Simulation summary

wurtzite InAs [P6₃mc]
functional: DFT (PBE)
remark: without LO-TO splitting
top optical phonon: 201 cm-1
experimental value: InAs (P63mc): highest zone-centre phonon 217.2 cm⁻¹ (nanostructure, 78 K, Raman scattering)

HfZrSn2O8 [P2]
functional: r2SCAN meta-GGA
computed smallest direct gap: 3.829 eV

CuCdAsBr, isolated sheet
functional: PBEsol+SOC
density of states within about 0.2 eV of the Fermi level: 0.244 states/eV per atom

KScNb2O6 [P4/mmm], at 10 GPa
functional: DFT (PBE)
density of states within about 0.2 eV of the Fermi level: 0.476 states/eV per atom

TiReGe (titanium rhenium germanide) [P6̄2m], uniaxial strain ε = +1% along [112̄0]
functional: SevenNet-0 (machine-learned potential)
energy relative to the unstrained cell: 0.456 meV/atom
uniaxial stress, positive in tension: 0.975 GPa

MnTe (manganese telluride) [Cmcm], uniaxial strain ε = -1.2% along [010]
functional: DFT (PBE)
net moment: 0.00 μB/atom

Hf₃ZrCN₃ [R3m]
functional: PET-OMat-S (machine-learned potential)
elastic constant C44: 163.3 GPa
Poisson's ratio (Hill average): 0.244
longitudinal speed of sound in a polycrystal: 6.072 km/s
transverse speed of sound in a polycrystal: 3.533 km/s
elastic Debye temperature: 509.5 K

Si₅C₄Ge [R3m]
functional: GFN1-xTB (tight binding)
density of states within about 0.2 eV of the Fermi level: 0.176 states/eV per atom

MgCd2Hg3Se6 [P3m1]
functional: HSE06 hybrid DFT
computed smallest direct gap: 0.668 eV

Hf₃ZrN₂ (hafnium zirconium nitride) [Amm2], external pressure of 20 GPa
functional: r2SCAN meta-GGA
density of states within about 0.2 eV of the Fermi level: 0.381 states/eV per atom

Zn2SiO4 [I-42d], +4.5% shear strain between [110] and [001]
functional: rigid-ion Morse (force field)
energy relative to the unstrained cell: 5.257 meV/atom
shear stress: 3.293 GPa

LaIn₃ intermetallic [Pm3̄m]
functional: SCAN
remark: doubtful: it includes the strain energy of another functional's geometry
energy of formation: -0.65 eV/atom
experimental value: formation enthalpy -49.94 kcal/mol (AuCu3 type, 298 K, DTA)

Ga₄Sb₃P [P4̄3m], +1% biaxial strain parallel to (001), zero out-of-plane strain
functional: optB88-vdW
density of states within about 0.2 eV of the Fermi level: 0.022 states/eV per atom

moncheite (PtTe₂)
functional: rev-vdW-DF2
remark: without LO-TO splitting
top optical phonon: 164 cm-1

YScGaN₃ (yttrium scandium gallium nitride) [P3m1]
functional: B3LYP
computed band gap: 2.30 eV

PbGe (lead germanide) [F4̄3m], in the SnGe lattice
functional: LDA (VWN)
density of states within about 0.2 eV of the Fermi level: 0.152 states/eV per atom
mean Fermi velocity: 8.548 10⁵ m/s

Zr₆BiSb (zirconium bismuth antimonide) [P6̄m2]
functional: DFT (PBE)
energy of formation: -0.29 eV/atom

InAl₂Sb₂As [P3m1]
functional: revPBE+D3(BJ)
mean electron mass: 0.06 m_e

NaCl-type InTe, external pressure of 1 GPa
functional: DFT (PBE)
volume: 30.3 Å³/atom
experimental value: InTe (Fm-3m) at ambient pressure: volume 29.22 Å³/atom (diffraction)

HgBe₅Te₆ (mercury beryllium telluride) [Cm]
functional: SCAN
computed band gap: 1.68 eV

Mg₅S₂Se₂Te [Imm2]
functional: DFT-LDA
mean electron mass: 0.19 m_e

Hf₃Co₂Si₃ (hafnium cobalt silicide) [Cmcm]
functional: DFT (PBE)
density of states within about 0.4 eV of the Fermi level: 0.712 states/eV per atom

CuO [P42/mmc], +4.5% biaxial strain in the (100) plane
functional: DFT (PBEsol)
density of states within about 0.2 eV of the Fermi level: 0.559 states/eV per atom
mean Fermi velocity: 2.996 10⁵ m/s
energy relative to the unstrained cell: 37.33 meV/atom
mean in-plane stress, positive in tension: 12.56 GPa

MgZn₃O₄ (magnesium zinc oxide) [Cm], uniaxial strain ε = +1% along [001]
functional: GLLB-SC
computed band gap: 3.11 eV
experimental value: Mg0.25Zn0.75O (alloy, wurtzite, P63mc): band gap 3.8 eV (film, 300 K, optical absorption)

TiVO₄ (titanium vanadium oxide) [P2₁/c]
functional: DFT-LDA
density of states within about 0.4 eV of the Fermi level: 0.444 states/eV per atom
spin polarisation near the Fermi level: 77.75 %
largest spin moment on one atom: 0.879 μB

PbSe (lead selenide) [Fm3̄m], in the SnSe lattice
functional: CHGNet 0.3.0 (machine-learned potential)
bulk modulus: 60 GPa
experimental value: unstrained PbSe (Fm-3m): bulk modulus 54.1 GPa (298 K)

NbSi₂C₂Sn [P3m1]
functional: DFT (PBEsol)
density: 5.512 g/cm³
mean distance to the nearest neighbour: 2.028 Å
lattice constant a: 3.151 Å
lattice constant c: 10.22 Å
mean distance from the Nb site to its 3 nearest neighbours: 2.644 Å

BaAl2SnO6 [P4/mmm]
functional: rigid-ion Morse (force field)
volume: 10.7 Å³/atom

Pb2CdI6 [P3m1]
functional: PBE+D3(BJ)
mean electron mass: 0.60 m_e

Al₁₂P₆BiSb₄As [Cm]
functional: MACE-MPA-0 (machine-learned potential)
volume: 24.4 Å³/atom

RbInClBr [P4mm]
functional: r2SCAN meta-GGA
hole mass (harmonic mean over directions): 1.206 m_e

Zr₂TiPdSi₄ (zirconium titanium palladium silicide) [Pm], +2.4% equibiaxial strain in (010)
functional: r2SCAN meta-GGA
lattice constant a: 5.157 Å
lattice constant b: 3.635 Å
lattice constant c: 7.383 Å
density: 5.388 g/cm³
mean distance to the nearest neighbour: 2.516 Å
shortest distance from Zr to its first shell of neighbours: 2.693 Å